- tetragonal TiSn2O4 in P4_2/mbc, no. 135, +4.5% biaxial strain parallel to (001), zero out-of-plane strain: DFT-PBEsol calculated smallest direct gap 1.303 eV; vs observed: unstrained TiSn2O4 (P42/mbc): band gap 1.5 eV (powder, surface photovoltage spectroscopy)